Calculated properties

Cs2Na2SeTe [P4mm]
functional: DD-r2SCANH
calculated band gap: 3.81 eV

Ta₂MoWN₂ [P4mm]
functional: DFT-r2SCAN
calculated band gap: 0.00 eV

HgBr₂ [P-3m1], two-dimensional structure, 2-layer
functional: HSE06+D3
calculated band gap: 2.96 eV
measured: bulk HgBr2 (Cmc21): band gap = 3.3 eV

Pd₅Au₂Zn₂(001) surface [C2/m], 11.3 Å slab
functional: DFT-HSE06
calculated band gap: 0.00 eV

chalcopyrite LiAlTe₂(110) surface, 15.7 Å slab
functional: HISS
calculated band gap: 3.17 eV

BaPdGe(110) surface [P2₁3], 14.3 Å slab
functional: HISS
calculated band gap: 0.00 eV

Sc₂TeS [P6₃/mmc]
functional: r2SCAN+SOC
calculated band gap: 0.00 eV

Ir₂Co₅(001) surface [C2/m], 16.8 Å slab
functional: DFT-r2SCAN
calculated band gap: 0.00 eV